Calculated properties

r2SCANh gives rocksalt NaI an electronic permittivity of 3.10. In experiments on NaI (Fm-3m), the electronic permittivity is 2.91 (NaCl structure, square of refractive index).
HSE06+D3 predicts that α-KNO₃ in Pnma, no. 62 has an electronic permittivity of 2.04.
PBE0 predicts that tetragonal CdP₂ has an electronic permittivity of 7.97. When CdP2 (tetragonal) is measured, the electronic permittivity is 8.1 (single crystal, in the basal plane, 300 K, infrared reflectivity oscillator fit).
RPBE predicts that baghdadite (ZrCa₃Si₂O₉) has an electronic permittivity of 3.24.
GGA-PBE predicts that olivine MgLiPO₄ has an electronic permittivity of 2.69.
PBE+D3 predicts that magnesite (MgCO₃) in R3̄c, no. 167 has an electronic permittivity of 2.78.
revPBE+D3 predicts that Ba5Nb4O15 in P-3m1 has an electronic permittivity of 5.01.
BLYP gives perovskite MgKF₃ in Pm3̄m, no. 221 an electronic permittivity of 2.04. Experiment gives it an electronic permittivity of 1.85 (single crystal, infrared reflectivity at room temperature).
r2SCANh gives Ag6Mo10O33 in P-1 an electronic permittivity of 4.52.
r2SCAN0 gives alpha-MoZnO₄ an electronic permittivity of 3.20.
PBEsol+U predicts that bunsenite (NiO) (remark: on the crystal relaxed again in that, with a U of 6.2 eV on Ni) has an electronic permittivity of 5.80. Experimentally, it has an electronic permittivity of 5.7 (experimental column of Table I).
GGA-PBE gives cubic CdF₂ an electronic permittivity of 2.86. In the lab, it shows an electronic permittivity of 2.4 (fluorite, 80 K).
r²SCAN gives double perovskite NbAlSr₂O₆ an electronic permittivity of 4.22.
BLYP predicts that rocksalt LiBr has an electronic permittivity of 3.23. When LiBr (Fm-3m) is measured, the electronic permittivity is 3.17.
RPBE predicts that alpha-GeSe in Pnma (remark: it relaxed far from the starting structure) has an electronic permittivity of 6.26.
BLYP predicts that Bi₁₂GeO₂₀ in I23, no. 197 has an electronic permittivity of 5.87.